Computed values

crystal  symmetry  case  measured  functional  remark  result
MoF3  R-3c  -  -  DFT-PBEsol  not the ground state  lowest optical phonon frequency at Γ (imaginary shown as negative) 115.7 1/cm
Sc2N  I41/amd  -  -  DFT-PBEsol  -  lowest optical phonon frequency at Γ (imaginary shown as negative) 202.5 1/cm
γ′-TaCo3  -  +1.5% biaxial strain in the (001) plane, other dimensions held  -  DFT-PBEsol  -  lowest optical phonon frequency at Γ (imaginary shown as negative) 161.8 1/cm
Sc3Al4Ge2  P-62m, No. 189  -  -  DFT-PBEsol  -  lowest optical phonon frequency at Γ (imaginary shown as negative) 141.3 1/cm; phonon contribution to the basal-plane electrical resistivity at room temperature 76.39 μΩ·cm; ρph(300 K) along c 60.53 μΩ·cm; λ 0.440; electronic mean free path ℓ at room temperature 3.489 nm
CoPtCu10  C2/m, No. 12  at 3 GPa  -  DFT-r2SCAN  -  lowest optical phonon frequency at Γ (imaginary shown as negative) 99.13 1/cm
Mg2Cd3S5  R-3m  -2% biaxial strain in the (10-10) plane  -  DFT-PBEsol  -  lowest optical phonon frequency at Γ (imaginary shown as negative) 55.04 1/cm
PbHgZn2S4  R3m, No. 160  on the lattice of CdHgZn2S4  -  MACE-MPA-0 (machine-learned potential)  -  lowest optical phonon frequency at Γ (imaginary shown as negative) -26.01 1/cm
SrCaSi  F-43m, No. 216  -  -  PBEsol0  -  lowest optical phonon frequency at Γ (imaginary shown as negative) 161.3 1/cm
LuPd  Cmcm, No. 63  -  -  DFT-PBEsol  -  lowest optical phonon frequency at Γ (imaginary shown as negative) 86.33 1/cm
Cs2BaSn2Te4  C2/m, No. 12  -  -  DFT-PBEsol  -  lowest optical phonon frequency at Γ (imaginary shown as negative) 35.09 1/cm
N  P42/mnm  at 2 GPa  -  PBEsol+D3(BJ)  -  lowest optical phonon frequency at Γ (imaginary shown as negative) 68.05 1/cm
K2SrSnS4  I-42m, No. 121  -4.5% biaxial strain in the (001) plane, other dimensions held  -  r2SCAN+D3(BJ)  -  lowest optical phonon frequency at Γ (imaginary shown as negative) 82.92 1/cm; mean high-frequency relative permittivity 4.629; directionally averaged long-wavelength refractive index 2.151; linear birefringence (e-ray index minus o-ray index) 0.065
LaAuGa6  P4/mmm, No. 123  +1% biaxial strain in the (100) plane  -  DFT-HSE06  -  lowest optical phonon frequency at Γ (imaginary shown as negative) 45.55 1/cm
Ca2LaTaO6  R-3, No. 148  at 20 GPa  -  DFT-PBEsol  -  lowest optical phonon frequency at Γ (imaginary shown as negative) -52.32 1/cm; mean high-frequency relative permittivity 4.597; directionally averaged long-wavelength refractive index 2.144; linear birefringence (e-ray index minus o-ray index) -0.053
KCu3S2  P-3m1  -  -  DFT-r2SCAN  -  lowest optical phonon frequency at Γ (imaginary shown as negative) 32.21 1/cm; average κL at room temperature 1.225 W/(m·K); κL perpendicular to c at room temperature 1.533 W/(m·K); c-axis lattice thermal conductivity at room temperature 0.608 W/(m·K); average lattice thermal conductivity of the isotopically pure crystal at room temperature 1.230 W/(m·K)
MoPt2  Immm, No. 71  -1% uniaxial strain along [010]  -  DFT-PBEsol  -  lowest optical phonon frequency at Γ (imaginary shown as negative) 113.5 1/cm
V2Pt3Zn  P4/mmm, No. 123  +1.5% uniaxial strain along [001]  -  DFT-PBEsol  -  lowest optical phonon frequency at Γ (imaginary shown as negative) 63.56 1/cm
Ba2SeH2  I4/mmm, No. 139  -  -  MACE-MPA-0 (machine-learned potential)  -  lowest optical phonon frequency at Γ (imaginary shown as negative) 59.69 1/cm
LiCd2GaS4  I-42m, No. 121  +3% biaxial strain in the (001) plane  -  DFT-HSE06  -  lowest optical phonon frequency at Γ (imaginary shown as negative) 68.27 1/cm
CaMg2Au2  I4/mmm, No. 139  -  -  DFT-HSE06  -  lowest optical phonon frequency at Γ (imaginary shown as negative) 64.79 1/cm
BaLaI5  C2/c  -  -  DFT-HSE06  -  lowest optical phonon frequency at Γ (imaginary shown as negative) -25.37 1/cm
cubic aluminum nitride  F-43m, No. 216  +2.4% shear strain between [001] and [110]  -  PET-OMAD-S (machine-learned potential)  -  lowest optical phonon frequency at Γ (imaginary shown as negative) 639.5 1/cm
AuCuIn2O4  P-6m2, No. 187  at 4 GPa  -  DFT-PBEsol  -  lowest optical phonon frequency at Γ (imaginary shown as negative) 30.99 1/cm
PtSe2I6  P-1  -  -  PET-OMat-S+D3(BJ) (machine-learned potential)  -  lowest optical phonon frequency at Γ (imaginary shown as negative) 32.42 1/cm
Mo2GaC MAX phase  P63/mmc  +1% biaxial strain in the (0001) plane  -  DFT-r2SCAN  -  lowest optical phonon frequency at Γ (imaginary shown as negative) 82.01 1/cm
SrLa2SnO6  R-3, No. 148  -1.5% uniaxial strain along [11-20]  -  DFT-r2SCAN  -  lowest optical phonon frequency at Γ (imaginary shown as negative) 105.2 1/cm; mean high-frequency relative permittivity 4.024; directionally averaged long-wavelength refractive index 2.006
chalcostibite copper antimony disulfide  -  -0.5% uniaxial strain along [001]  unstrained CuSbS2 (Pnma): thermal conductivity = 1.5 W/(m K) (300 K)  DFT-r2SCAN  -  lowest optical phonon frequency at Γ (imaginary shown as negative) 34.88 1/cm; average κL at room temperature 3.250 W/(m·K); average lattice thermal conductivity of the isotopically pure crystal at room temperature 3.260 W/(m·K)
CoMn7  Fm-3m, No. 225  on the lattice of CoNi7  -  HSE12  doubtful  lowest optical phonon frequency at Γ (imaginary shown as negative) -287.7 1/cm
half-Heusler NbIrGe  F-43m, No. 216  -  -  optB88-vdW  -  lowest optical phonon frequency at Γ (imaginary shown as negative) 206.7 1/cm
NbFe2In  Fm-3m, No. 225  -1% biaxial strain in the (110) plane  -  DFT-PBEsol  -  lowest optical phonon frequency at Γ (imaginary shown as negative) 192.2 1/cm
GaAl3AsSb3  Amm2, No. 38  -  -  DFT-r2SCAN  -  lowest optical phonon frequency at Γ (imaginary shown as negative) 52.54 1/cm
Cd4Hg3S6Se  R3m  at 2 GPa  -  DFT-r2SCAN  -  lowest optical phonon frequency at Γ (imaginary shown as negative) 11.73 1/cm